Task: estimate the DFT-r2SCAN result for trigonal V2HfSiC4 in No. 156 (at 8 GPa).
Answer: lattice constant a 3.292 Å, lattice constant c 9.897 Å, density 6.375 g/cm³, mean distance to the nearest neighbour 1.919 Å, shortest distance from Si to its first shell of neighbours 1.821 Å and longest distance from Si to its first shell of neighbours 1.974 Å

Q: What does DFT-HSE06 give for monoclinic CuBS2 in No. 4?
A: The lattice constant a is 3.940 Å, the lattice constant b is 4.794 Å, the lattice constant c is 6.892 Å, the density is 3.542 g/cm³, the mean distance to the nearest neighbour is 1.923 Å and the β of the conventional cell is 94.04 °.

Task: estimate the DFT-r2SCAN result for PbGe2Si5 in Pmm2 (at 6 GPa).
Answer: lattice constant a 3.909 Å, lattice constant b 3.907 Å, lattice constant c 11.16 Å, density 4.803 g/cm³, mean distance to the nearest neighbour 2.373 Å and shortest distance from Ge to its first shell of neighbours 2.357 Å

Task: estimate the DFT-r2SCAN result for tetragonal AlFe6Si in No. 123.
Answer: lattice constant a 3.613 Å, lattice constant c 7.232 Å, density 6.864 g/cm³ and mean distance to the nearest neighbour 2.535 Å

Task: estimate the DFT-r2SCAN result for monoclinic In8Al2P8BiSb in No. 6 (+2% biaxial strain in the (010) plane).
Answer: lattice constant a 7.456 Å, lattice constant b 4.181 Å, lattice constant c 17.70 Å, density 4.713 g/cm³ and mean distance to the nearest neighbour 2.550 Å

Task: estimate the r2SCAN+D3(BJ) result for monoclinic Sb2PTe3 in No. 8.
Answer: lattice constant a 49.08 Å, lattice constant b 4.138 Å, lattice constant c 7.201 Å, density 6.027 g/cm³, mean distance to the nearest neighbour 2.776 Å and β of the conventional cell 97.88 °

Task: estimate the DFT-PBEsol result for RuPtCoAl3 in P4mm.
Answer: lattice constant a 2.987 Å, lattice constant c 8.680 Å, density 9.347 g/cm³, mean distance to the nearest neighbour 2.524 Å, shortest distance from Co to its first shell of neighbours 2.469 Å and longest distance from Co to its first shell of neighbours 2.987 Å

Q: What does r2SCAN+D3(BJ) give for triclinic C20H14F4O4 in No. 2 (at 2 GPa)?
A: The lattice constant a is 3.747 Å, the lattice constant b is 9.707 Å, the lattice constant c is 10.29 Å, the density is 1.782 g/cm³, the mean distance to the nearest neighbour is 1.173 Å and the shortest distance from C to its first shell of neighbours is 1.075 Å.

Task: estimate the DFT-r2SCAN result for monoclinic CuLaMg in No. 12 (at 2 GPa).
Answer: lattice constant a 12.20 Å, lattice constant b 4.416 Å, lattice constant c 5.344 Å, density 5.327 g/cm³, mean distance to the nearest neighbour 2.718 Å and mean distance from the Cu site to its 9 nearest neighbours 2.833 Å

Task: estimate the DFT-PBEsol result for monoclinic Ni3Pt2Co2 in No. 12 (+0.8% uniaxial strain along [010]).
Answer: lattice constant a 8.079 Å, lattice constant b 3.622 Å, lattice constant c 5.756 Å, density 13.64 g/cm³, mean distance to the nearest neighbour 2.526 Å and shortest distance from Ni to its first shell of neighbours 2.530 Å

Q: What does DFT-r2SCAN give for monoclinic C in No. 12 (-0.5% uniaxial strain along [100])?
A: The lattice constant a is 7.009 Å, the lattice constant b is 2.515 Å, the lattice constant c is 4.284 Å, the density is 3.287 g/cm³, the mean distance to the nearest neighbour is 1.515 Å and the shortest distance from C to its first shell of neighbours is 1.513 Å.
Measurements on unstrained C (phase not stated) find a density of 3.52 g/cm³ (denser of two forms listed).

Task: estimate the DFT-HSE06 result for hexagonal KRb2As in No. 194.
Answer: lattice constant a 5.906 Å, lattice constant c 10.89 Å, density 2.875 g/cm³, mean distance to the nearest neighbour 3.515 Å, shortest distance from Rb to its first shell of neighbours 3.619 Å and longest distance from Rb to its first shell of neighbours 3.869 Å

Task: estimate the DFT-r2SCAN result for orthorhombic Cu4AuRh in No. 47 (-1.5% biaxial strain in the (001) plane).
Answer: lattice constant a 2.721 Å, lattice constant b 3.340 Å, lattice constant c 8.511 Å, density 11.89 g/cm³, mean distance to the nearest neighbour 2.541 Å and shortest distance from Au to its first shell of neighbours 2.672 Å

Q: What does DFT-r2SCAN give for rhombohedral AlCu2Sr2 in No. 166 (+2.4% biaxial strain in the (0001) plane)?
A: The lattice constant a is 4.370 Å, the lattice constant c is 27.81 Å, the density is 3.566 g/cm³, the mean distance to the nearest neighbour is 2.704 Å, the shortest distance from Cu to its first shell of neighbours is 2.554 Å and the longest distance from Cu to its first shell of neighbours is 2.642 Å.

Task: estimate the r2SCAN+D3(BJ) result for triclinic C4H8N3O4As in No. 1 (at 0.5 GPa).
Answer: lattice constant a 4.553 Å, lattice constant c 6.638 Å, density 2.115 g/cm³, mean distance to the nearest neighbour 1.174 Å, shortest distance from As to its first shell of neighbours 1.495 Å and longest distance from As to its first shell of neighbours 1.730 Å

Task: estimate the DFT-PBEsol result for anti-ThCr2Si2-type BiGd2O2 (-1% biaxial strain in the (001) plane).
Answer: lattice constant a 3.832 Å, lattice constant c 13.58 Å, density 9.248 g/cm³, mean distance to the nearest neighbour 2.492 Å, shortest distance from O to its first shell of neighbours 2.235 Å and longest distance from O to its first shell of neighbours 2.235 Å
In the lab, unstrained BiGd2O2 (I4/mmm) shows a = 3.918 Å (powder).

Q: What does DFT-r2SCAN give for orthorhombic ordered Hf0.5Ti0.5VN2 in No. 25 (-1.6% uniaxial strain along [001])?
A: The lattice constant a is 3.044 Å, the lattice constant b is 4.285 Å, the lattice constant c is 5.910 Å, the density is 8.279 g/cm³, the mean distance to the nearest neighbour is 2.078 Å and the shortest distance from Ti to its first shell of neighbours is 2.052 Å.

Q: What does DFT-r2SCAN give for MnP-type SnPd (+1.6% uniaxial strain along [010])?
A: The lattice constant a is 6.113 Å, the lattice constant b is 3.977 Å, the lattice constant c is 6.433 Å, the density is 9.561 g/cm³, the mean distance to the nearest neighbour is 2.669 Å and the shortest distance from Sn to its first shell of neighbours is 2.669 Å.
In experiments on SnPd (Pnma), a = 6.13, b = 3.87, c = 6.32 Å (diffraction, on the paper's own axes).

Task: estimate the DFT-r2SCAN result for VPSe in Immm (+1.5% biaxial strain in the (001) plane).
Answer: lattice constant a 3.423 Å, lattice constant b 4.792 Å, lattice constant c 11.59 Å, density 5.623 g/cm³, mean distance to the nearest neighbour 2.489 Å and shortest distance from V to its first shell of neighbours 2.521 Å

Q: What does DFT-PBEsol give for trigonal Sn2Au3Ni6Pd in No. 164?
A: The lattice constant a is 4.269 Å, the lattice constant c is 10.50 Å, the density is 12.89 g/cm³ and the mean distance to the nearest neighbour is 2.582 Å.

Q: What does DFT-r2SCAN give for rhombohedral SrLi2K2P2 in No. 166 (-1% biaxial strain in the (0001) plane)?
A: The lattice constant a is 4.461 Å, the lattice constant c is 37.36 Å, the density is 1.869 g/cm³, the mean distance to the nearest neighbour is 2.862 Å, the shortest distance from K to its first shell of neighbours is 3.262 Å and the longest distance from K to its first shell of neighbours is 3.266 Å.

Q: What does DFT-r2SCAN give for trigonal Ge3Si4C5 in No. 156?
A: The lattice constant a is 3.052 Å, the lattice constant c is 18.82 Å, the density is 4.268 g/cm³ and the mean distance to the nearest neighbour is 1.945 Å.

Task: estimate the DFT-HSE06 result for GaAl4As5 in I-4m2 (+2% uniaxial strain along [110]).
Answer: lattice constant a 4.041 Å, lattice constant c 28.19 Å, density 3.985 g/cm³, mean distance to the nearest neighbour 2.463 Å, shortest distance from Ga to its first shell of neighbours 2.467 Å and longest distance from Ga to its first shell of neighbours 2.467 Å

Task: estimate the DFT-r2SCAN result for tetragonal ordered BaAg2In1.5Ga0.5 in No. 115.
Answer: lattice constant a 4.800 Å, lattice constant c 11.39 Å, density 7.087 g/cm³, mean distance to the nearest neighbour 2.966 Å, shortest distance from Ba to its first shell of neighbours 3.662 Å and longest distance from Ba to its first shell of neighbours 3.760 Å

Task: estimate the DFT-r2SCAN result for Zn2In2GaGe in P1 (-1.6% biaxial strain in the (001) plane).
Answer: lattice constant a 3.997 Å, lattice constant b 5.191 Å, lattice constant c 6.349 Å, density 7.139 g/cm³, mean distance to the nearest neighbour 2.658 Å and shortest distance from Ga to its first shell of neighbours 2.642 Å

Task: estimate the rev-vdW-DF2 result for triclinic TaI5 in No. 2 (at 6 GPa).
Answer: lattice constant a 6.520 Å, lattice constant b 7.109 Å, lattice constant c 9.663 Å, density 7.287 g/cm³, mean distance to the nearest neighbour 2.677 Å and mean distance from the Ta site to its 6 nearest neighbours 2.715 Å
Experiment gives TaI5 (hexagonal) at ambient pressure a density of 5.8 g/cm³ (298 K).

Q: What does DFT-HSE06 give for Sr2CaPBi in P4/mmm (at 6 GPa)?
A: The lattice constant a is 5.499 Å, the lattice constant c is 5.202 Å, the density is 4.806 g/cm³, the mean distance to the nearest neighbour is 2.897 Å, the shortest distance from Ca to its first shell of neighbours is 2.601 Å and the longest distance from Ca to its first shell of neighbours is 2.601 Å.

Task: estimate the DFT-r2SCAN result for cubic ordered Mg0.25Cd0.75Te in No. 221.
Answer: lattice constant a 6.058 Å, density 6.512 g/cm³ and mean distance to the nearest neighbour 3.029 Å

Task: estimate the DFT-r2SCAN result for monoclinic ordered Sn1.5SiGe0.5N4 in No. 8 (at 10 GPa).
Answer: lattice constant a 10.23 Å, lattice constant b 5.976 Å, lattice constant c 5.905 Å, density 6.713 g/cm³, mean distance to the nearest neighbour 1.888 Å and shortest distance from Ge to its first shell of neighbours 1.903 Å

Q: What does DFT-r2SCAN give for CrB-type NbB in No. 63 (+1% uniaxial strain along [100])?
A: The lattice constant a is 3.329 Å, the lattice constant b is 8.727 Å, the lattice constant c is 3.158 Å, the density is 7.508 g/cm³, the mean distance to the nearest neighbour is 2.148 Å and the shortest distance from Nb to its first shell of neighbours is 2.416 Å.
As measured, NbB (Cmcm) has a = 3.298, b = 8.724, c = 3.166 Å (diffraction, on the paper's own axes). As measured, unstrained NbB (δ, orthorhombic, Cmcm) has a density of 7.57 g/cm³ (theoretical density).

Q: What does r2SCAN+D3(BJ) give for C3HClTe3 in P21/c (at 6 GPa)?
A: The lattice constant a is 3.850 Å, the lattice constant b is 10.97 Å, the lattice constant c is 13.93 Å, the density is 5.138 g/cm³, the mean distance to the nearest neighbour is 1.668 Å and the shortest distance from H to its first shell of neighbours is 1.080 Å.

Task: estimate the DFT-r2SCAN result for InAlPAs in Cm.
Answer: lattice constant a 17.86 Å, lattice constant b 4.079 Å, lattice constant c 8.191 Å, density 4.251 g/cm³, mean distance to the nearest neighbour 2.460 Å and β of the conventional cell 103.3 °